With r2SCAN, we obtain for Ca4GdBi3 (space group P-6c2) a maximum local magnetic moment of 7.45 Bohr magnetons, a J$_{s}$ of 0.00 T, a spin polarization ratio at the Fermi energy (absolute value) of 0.00 % and an energetic preference for ferromagnetism over the lowest-lying alternative ordering of -12 meV per magnetic atom.

With r²SCAN+rVV10, we obtain for a (01$\bar{1}$)-oriented surface of sodium orthostannate (Na$_{4}$SnO$_{4}$) (space group P$\bar{1}$) a γ$_{surf}$ of 0.69 J/m2.

With HSE06, we obtain for BaW$_{2}$O$_{4}$(PO$_{4}$)$_{2}$ (space group P2$_{1}$/c) a theoretical electronic band gap of 5.35 eV.

Calculations on Zn$_{4}$Te$_{3}$Se (space group P$\bar{4}$3m) with HSE06 yield a V/N of 27.5 A^3/atom.

With r2SCAN, we obtain for Sc$_{6}$MgRu$_{5}$ (space group Immm) a V/N of 17.0 A^3/atom.

Calculations on Y$_{3}$C (space group R$\bar{3}$m) with rev-vdW-DF2 yield a total magnetic moment per atom of 0.00 μB/atom.

Calculations on NbW3 (space group Fm-3m) with r²SCAN+rVV10 yield a ρ$_{calc}$ of 16.53 g/cm^3, an E$_{compound}$ − E$_{competing}$ phases of -7 meV per atom, a cohesion energy of 8.05 eV/atom and a DOS at E$_{F}$ of 0.42 per eV per atom.

Calculations on Cu$_{2}$ZnSiSe$_{2}$S$_{2}$(10$\bar{1}$) (space group C2) with r2SCAN yield a γ$_{surf}$ of 0.62 J/m2.

With r²SCAN+rVV10, we obtain for Ca$_{2}$Pd$_{3}$ (space group R$\bar{3}$m) a modulus of elasticity in shear of 25 GPa and an elastic modulus of 67 GPa.

With strained cells' levels (r²SCAN, without spin-orbit coupling), we obtain for Cd$_{5}$SeS$_{4}$ (space group R3m) a deformation potential Ξ of the conduction band of 3.9 eV.

With r2SCAN, we obtain for hafnium dodecaboride (HfB$_{12}$) (space group Fm$\bar{3}$m) a total magnetic moment per atom of 0.00 μB/atom.

Calculations on tetragonal Al8 Er1 Fe4 (space group No. 139) with r2SCAN yield an E$_{f}$ of -0.38 eV/atom.

With r2SCAN, we obtain for KCrSnS$_{4}$ (space group Pm) an E$_{f}$ of -1.00 eV/atom.

In experiments on Cu2ZnSnS4 (ordered kesterite, I-4), the bulk modulus is 74 GPa (300 K, high-pressure powder XRD). With r2SCAN, we obtain for wurtz-kesterite copper zinc tin sulfide a K$_{0}$ of 76 GPa.

Measurements on MgTiO3 (R-3) find a band gap of 3.7 eV (geikielite) and a density of 3.85 g/cm³. Calculations on geikielite (MgTiO3) (space group R-3) with HSE06 yield a theoretical E$_{g}$^dir of 5.39 eV and a ρ$_{calc}$ of 3.92 g/cm^3.

With r2SCAN, we obtain for Ba$_{3}$BiO (space group P6$_{3}$/mmc) an E$_{f}$ of -1.66 eV/atom.

Experimentally, Cd2ZnSe3 (alloy, P63mc) has a thermal conductivity of 2.449 W/(m K) (295 K, photopyroelectric diffusivity and effusivity). Calculations on Cd$_{2}$ZnSe$_{3}$ (space group Cmc2$_{1}$) (temperature: 300) with r²SCAN+rVV10 yield a lattice thermal conductivity κ$_{L}$ in the c direction at 300 K from the phonon BTE with the r2SCAN functional of 4.65 W/m-K.

With r²SCAN+rVV10, we obtain for Zr$_{3}$AsTe$_{3}$ (space group R3m) a modulus of elasticity in shear of 27 GPa and an elastic modulus of 68 GPa.

Calculations on Au$_{4}$GeO$_{4}$ (space group P4$_{2}$/n) with perturbation theory (r²SCAN) yield an ε$_{∞}$ used in AMSET of 7.0.

With Meep, on r²SCAN+rVV10, we obtain for MgSnSb$_{2}$ (space group I$\bar{4}$2d) (gap: own, wavelength: 193, period: 100, width: 30, height: 150) a wire-grid polarisation extinction ratio for 193 nm light of 11.5 dB and a wire-grid polarizer transmittance at 193 nm of 28 %.

With r2SCAN, we obtain for monoclinic fergusonite lutetium niobate a total magnetic moment per atom of 0.00 μB/atom.

Calculations on Tb$_{2}$OSeF$_{2}$ (space group P6$_{3}$/m) with r2SCAN yield a modulus of elasticity in shear of 55 GPa and an elastic modulus of 140 GPa.

With r2SCAN, we obtain for Ta$_{5}$W$_{2}$ (space group I4/mmm) a ρ$_{calc}$ of 17.40 g/cm^3, an E$_{compound}$ − E$_{competing}$ phases of 10 meV per atom, a cohesion energy of 8.02 eV/atom and a DOS at E$_{F}$ of 0.97 per eV per atom.

Calculations on Mg$_{2}$Ge$_{2}$As$_{3}$P (space group C2) with r²SCAN+rVV10 yield a K$_{0}$ of 64 GPa.

Calculations on monoclinic Ag2CdGeSeS3 (space group Cm, monoclinic) with r²SCAN+rVV10 yield a modulus of elasticity in shear of 15 GPa and an elastic modulus of 40 GPa.

With phonons alone in PBEsol, at 300 K, we obtain for La$_{4}$N$_{3}$F (space group Pm$\bar{3}$m) an electronic mean free path ℓ at T = 300 K of 4.5 nm.

With r2SCAN, we obtain for Ba$_{2}$YAs$_{3}$ (space group C2/m) a total magnetic moment per atom of 0.00 μB/atom.

Calculations on InSe$_{3}$ (space group P2/c) with HSE06 yield an E$_{f}$ of -0.34 eV/atom.

With r2SCAN, we obtain for AcIr$_{3}$Ga$_{2}$ (space group P6/mmm) a theoretical electronic band gap of 0.00 eV.

Calculations on V$_{5}$InC$_{2}$ (space group Immm) with r2SCAN yield a K$_{0}$ of 213 GPa.

With r²SCAN+rVV10, we obtain for Cu$_{2}$In$_{2}$TeS$_{3}$ (space group C2) a total magnetic moment per atom of 0.00 μB/atom.

When CuFeO2 (R-3m) is measured, the formation enthalpy is -127.3 kcal/mol (single crystal, 298 K). With r²SCANh, we obtain for 3R-cuprous ferrite an E$_{f}$ of -1.33 eV/atom.